W2C in Pbcn by LDA (VWN) => computed energy band gap 0.00 eV; vs experiment: band gap = 0 eV (orthorhombic, metallic, no gap)
rhombohedral CaMo6S8 in R-3, #148 by DFT (PBEsol) (remark: doubtful) => near-Fermi-level density of states (DOS, window half-width ≈ 0.4 eV) 0.454 states/eV per atom
orthorhombic WVN2 in Pmm2, #25, under uniaxial strain of -1.6% in the [001] direction by r2SCAN meta-GGA => a-axis lattice constant 2.768 Å, lattice parameter b 2.827 Å, c 4.776 Å, ρ 11.68 g/cc, average nearest-neighbor distance ⟨d_NN⟩ 2.109 Å, minimum first-shell distance around V 2.101 Å
monoclinic Zn4Se3Te in Cm, #8 by DFT (PBEsol) => average electron effective mass 0.09 m0
monoclinic TaGaCl8 in P2, #3, using the InTaCl8 cell parameters by DFT (PBE) => computed smallest valence-to-conduction band gap at the same k-point 2.719 eV
trigonal Bi8Se3S in P3m1, #156, under uniaxial strain of +1.6% in the [0001] direction by DFT (PBE) => mean atomic volume 31.6 Å³/atom
tetragonal Ga3NAs2 in I-4m2, #119 by PBE+D3(BJ) => mean atomic volume 18.8 Å³/atom
antifluorite Be2C, under uniaxial strain of -2.25% in the [111] direction by DFT (PBE) => hole effective mass (harmonic mean over directions) 0.297 m0
SiC in P3m1 by HSE06 hybrid DFT => computed energy band gap 1.52 eV; vs experiment: SiC (8-layer polytype, P63mc): band gap = 2.8 eV (optical)
IrPt3 in P4/mmm, +3.6% shear strain between [100] and [001] by DFT (PBE) => average nearest-neighbor distance ⟨d_NN⟩ 2.737 Å, minimum first-shell distance around Pt 2.720 Å, first-shell Pt bond distance (max.) 2.885 Å
tetragonal Ni4CoSi10 in I4/m, #87 by PET-OMat-S (machine-learned potential) => mean atomic volume 13.1 Å³/atom
orthorhombic HfGe3O8 in Immm, #71 by vdW-DF-cx (remark: doubtful: it includes the strain energy of another functional's geometry) => formation energy from the elements -2.13 eV/atom
orthorhombic Cd2SnSe2Te in Immm, #71 by DFT (PBEsol) => formation energy from the elements -0.38 eV/atom
hexagonal MoSSe in P-6m2, #187 by PBE+D3(BJ) => computed energy band gap 0.68 eV; vs experiment: MoSSe (Janus 1H monolayer, P3m1): optical gap = 1.75 eV (monolayer, 77 K, photoluminescence)
Sc4In3N7 in C2/m, +2% uniaxial strain along [010] by r2SCAN meta-GGA => mean atomic volume 12.0 Å³/atom
hexagonal TiC in P-6m2, #187 by revPBE (remark: doubtful: it includes the strain energy of another functional's geometry) => formation energy from the elements -0.21 eV/atom; vs experiment: TiC (Fm-3m): formation enthalpy = -184.5 kJ/mol (298 K)